Computed values

Task: estimate the r2SCAN result for the La3ZnO (031) surface [Imma, No. 74] (remark: perhaps lowered by a distortion).
Answer: surface energy σ 0.91 J m-2

Task: estimate the HSE06 result for brownmillerite-type C2A.
Answer: calculated minimum direct band gap 5.32 eV

Task: estimate the the study of doping limits (r²SCAN+rVV10, against HSE06's band edges) result for In2GeS [I-42d, No. 122].
Answer: n-type doping limit below the conduction band minimum -0.64 eV, E_F − E_V at the p-type doping limit 0.41 eV and larger of the n-type and p-type doping limits 0.41 eV

Q: What does r²SCAN+rVV10 give for the HgMoN2 (10-16) surface [P6_3/mmc, No. 194]?
A: The surface energy σ is 1.68 J m-2.

Task: estimate the HSE06+D3 result for Cu2CdGeTe2Se2 [C2, No. 5].
Answer: calculated electronic band gap 0.95 eV

Q: What does r²SCANh give for CaGeN2 [P2_12_12_1, No. 19]?
A: The calculated minimum direct band gap is 4.20 eV and the mass per unit volume is 4.51 g cm⁻³.

Q: What does r2SCAN give for GaSbO2 [P63/mmc] (remark: with most of the surface rearranged)?
A: The particle elongation (Gibbs–Wulff construction) is 1, the flatness of the equilibrium crystal shape is 1.01, the average surface energy γ_avg of the Wulff particle is 0.45 J m-2, the formation energy ΔE_f for a 5 nm crystallite is -1.350 eV/atom and the {0001} Wulff area fraction is 0.3 %.

Q: What does HSE06 give for LiCd2InS4 [Cm, No. 8]?
A: The calculated electronic band gap is 2.34 eV.

Task: estimate the r2SCAN result for Fe3Pd5 [Cmmm, No. 65].
Answer: heat of formation -0.13 eV/atom

Task: estimate the a hybrid's calculation of manganese's light (HSE06 ΔSCF on r²SCAN+U's structure, scaled to measurement) result for BaSrMgTeO6 [F-43m, No. 216].
Answer: Mn²⁺ emission energy 2.154 eV

Q: What does r²SCAN+U give for interstitial O in Dy2FeSbO7 [Imma, No. 74] (remark: 4f moments left out)?
A: The O binding energy (one added atom) is -0.97 eV, the relaxation volume of one O interstitial is 10.3 Å3, the difference in total cell magnetic moment (with minus without one interstitial O atom) is 0.00 μB and the absolute value of the volume change upon addition of a single oxygen atom is 10.3 Å3.

Q: What does DD-RSH-CAM with spin-orbit coupling give for Y3ScO6 [R-3]?
A: The calculated minimum direct energy gap less the fundamental gap with the dielectric-dependent range-separated hybrid DD-RSH-CAM is 0.00 eV.

Q: What does r²SCAN+rVV10 give for the Sb8Te3 (01-15) surface [R-3m, No. 166]?
A: The surface energy σ is 0.48 J m-2.

Task: estimate the r2SCAN result for the Nb2B (101) surface [I4/mcm, No. 140].
Answer: surface energy σ 2.82 J m-2

Task: estimate the r2SCAN result for VCrAlC [P-3m1, No. 164].
Answer: calculated electronic band gap 0.00 eV

Q: What does r²SCAN+rVV10 give for AuRu11O48 [P1, No. 1]?
A: The volume is 14.9 Å³/atom.

Task: estimate the r²SCAN+rVV10 result for orthorhombic perovskite bismuth indate [Pna2_1, No. 33].
Answer: net spin moment 0.00 μ_B/atom

Q: What does RPA on RPBE's orbitals, for r²SCAN's lowest face give for NaLaPb2 [P4/mmm, No. 123]?
A: The surface energy in the random phase approximation is 0.70 J m-2.

Task: estimate the r2SCAN result for LaIn3S6 [P21/m].
Answer: mass per unit volume 4.96 g cm⁻³, decomposition energy (negative if stable) 31 meV/atom and E_coh 4.05 eV/atom
Measurements on LaIn3S6 (orthorhombic, Pbam) find a density of 4.1 g/cm³ (directly measured density).

Q: What does r2SCAN give for Mn4N3 [P4/mmm, No. 123]?
A: The maximum local magnetic moment is 3.39 μB, the magnetization is 0.09 T, the absolute DOS spin polarization at E_F is 25 % and the energy gain of the FM state over the most stable alternative spin configuration is -213 meV per magnetic atom.

Q: What does r2SCAN give for a neutral O vacancy defect in TiIrO4 [Cmmm, No. 65]?
A: The total magnetic moment difference (cell with one vacancy minus perfect cell) is 0.00 μB.

Q: What does HSE06 give for alpha-cristobalite silicon dioxide [P4_12_12, No. 92]?
A: The calculated minimum direct band gap is 7.63 eV.
In the lab, SiO2 (P42/mnm) shows an optical gap of 8.75 eV (single crystal, 290 K, optical absorption threshold).

Q: What does r2SCAN give for a neutral vanadium vacancy defect in barium metavanadate [C222, No. 21] (V-rich chemical potentials)?
A: The formation energy is 11.12 eV.

Q: What does Slack's formula on r²SCAN's elastic constants give for strontium gallate [P2_1/c, No. 14]?
A: The phonon thermal conductivity at T = 300 K (Slack model) is 1.2 W/mK.